When CoAl(BO3)2 (space group P21/c, No. 14) is calculated with DFT-r2SCAN, the shear modulus of elasticity is 157 GPa and the Young's modulus E is 385 GPa.
When MgAl3NOF12 (space group Cm, No. 8) is calculated with r2SCAN+rVV10, the shear modulus of elasticity is 47 GPa and the Young's modulus E is 115 GPa.
We ran r2SCAN+U on the lithium molybdenum oxide LiMoO2 (space group C2/m, No. 12) and found that its shear modulus of elasticity is 43 GPa and its Young's modulus E is 113 GPa.
We ran r2SCAN+rVV10 on GaAsSe (space group R-3m) and found that its shear modulus of elasticity is 20 GPa and its Young's modulus E is 48 GPa.
We ran r2SCAN+rVV10 on ordered Mg0.375Cd0.625Se2 (space group P1, No. 1) and found that its shear modulus of elasticity is 27 GPa and its Young's modulus E is 70 GPa.
When the Ba-Bi compound Ba5Bi3 (space group P63/mcm, No. 193) is calculated with r2SCAN+rVV10, the shear modulus of elasticity is 16 GPa and the Young's modulus E is 40 GPa.
When MgCN2 (magnesium carbodiimide) (space group R-3m, No. 166) is calculated with r2SCAN+rVV10, the shear modulus of elasticity is 27 GPa and the Young's modulus E is 76 GPa.
When Ta2Zn3Al14Ge (space group P21/m) is calculated with DFT-r2SCAN, the shear modulus of elasticity is 51 GPa and the Young's modulus E is 132 GPa.
When LiIn3AlP3TeS (space group Imm2) is calculated with r2SCAN+rVV10, the shear modulus of elasticity is 25 GPa and the Young's modulus E is 65 GPa.
As measured, Ti2CN (alloy, Fm-3m) has a Young's modulus of 430 GPa (sound velocity). We ran DFT-r2SCAN on Ti2CN (space group P4/mmm, No. 123) and found that its shear modulus of elasticity is 214 GPa and its Young's modulus E is 513 GPa.
When Be8GeSi2As2Se7 (space group P-4m2, No. 115) is calculated with DFT-r2SCAN, the shear modulus of elasticity is 58 GPa and the Young's modulus E is 140 GPa.
When the niobium vanadium oxide Nb5V4O12 (space group Pm, No. 6) is calculated with r2SCAN+U, the shear modulus of elasticity is 86 GPa and the Young's modulus E is 214 GPa.